Simulation summary

Ag2CdSiSe2Te2 in Fmm2, #42, +2% biaxial strain in the (001) plane, other dimensions held by r²SCAN → E(ε) − E(0) 6.790 meV atom⁻¹, avg. in-plane stress (+ = tension) 1.900 GPa
ordered Cd0.75Hg0.25Se in Pm-3m, #221 by r²SCAN+D3(BJ) → volume per atom 23 Å^3/atom
LaAu2Li2 in I4/mmm, #139, -0.8% biaxial strain in the (001) plane by r²SCAN → N(E) within ~0.2 eV of E_F 0.457 states/eV per atom, E(ε) − E(0) 0.846 meV atom⁻¹, avg. in-plane stress (+ = tension) -0.716 GPa
C14H10Br4FeS9 in P-1, #2, at 4 GPa by r²SCAN0 → maximum local spin moment 4.059 μB
AlB2-type MnB2 in P6/mmm by GGA-PBEsol (remark: not the ground state) → longitudinal sound speed in the polycrystalline material 9.631 km s⁻¹, S-wave velocity of the polycrystalline material 5.696 km s⁻¹, Debye temperature derived from elastic moduli 967.2 K; vs experimental value: Debye temperature = 630 K (calorimetric, low temperature, acoustic modes only convention, low-temperature heat capacity)
Cu2GeS3 in Imm2, #44 by r²SCAN → N(E) within ~0.2 eV of E_F 0.060 states/eV per atom
MgCdSTe in Amm2 by GGA-PBEsol → N(E) within ~0.2 eV of E_F 0.148 states/eV per atom
NiZn2Cu5 in Pmmm, #47 by DFT-LDA (remark: doubtful: it includes the strain energy of another functional's geometry) → enthalpy of formation -0.1 eV/atom
Ti4O5 in I4/m, #87, +2% uniaxial strain along [001] by r²SCAN → mean lateral strain ε_lat -0.382 %
ZrNbC2 in P-6m2, #187, at 5 GPa by r²SCAN → calculated band-gap energy 0.0 eV
MoSe2 in P-6m2, #187, at 0.5 GPa by rev-vdW-DF2 → electron effective mass m* 0.64 m_0; vs experimental value: MoSe2 (1H monolayer, P63/mmc): electron mass = 0.8 m_e (monolayer, temperature dependence of Shubnikov-de Haas oscillation amplitude)
rock salt BaS in Fm-3m, #225, +0.8% biaxial strain in the (111) plane by G0W0+BSE → refractive index n at 589 nm with electron-hole interaction 2.248; vs experimental value: unstrained BaS (Fm-3m): refractive index = 2.155 (at 589 nm, 298 K)